WMoP3N (Cm) by TPSS -> DOS within ~0.2 eV of E_F 0.179 states/eV per atom
hexagonal CoGe2Pd2Ru (P-6m2) by PBE -> DOS within ~0.2 eV of E_F 0.815 states/eV per atom, electron spin polarization in an energy window around E_F -12.83 %, largest local magnetic moment (spin contribution) 0.245 Bohr magnetons
fcc Ir (Fm-3m) by LDA -> DOS within ~0.2 eV of E_F 0.905 states/eV per atom, average electron speed at the Fermi level 7.993 10⁵ m/s, Drude plasma energy ħω_p averaged over directions 10.94 eV, ρ × λ (directional average) 3.620 10⁻¹⁶ Ω m² [lab value: Ir (Fm-3m): product of resistivity and mean free path = 3.8 10⁻¹⁶ Ω m² (film, 295 K, by Fuchs' model, Fuchs-Sondheimer fit of resistivity against thickness)]
IrNiGeSi (Pmn21), +4.5% shear strain between [010] and [001] by PBE -> DOS within ~0.2 eV of E_F 0.190 states/eV per atom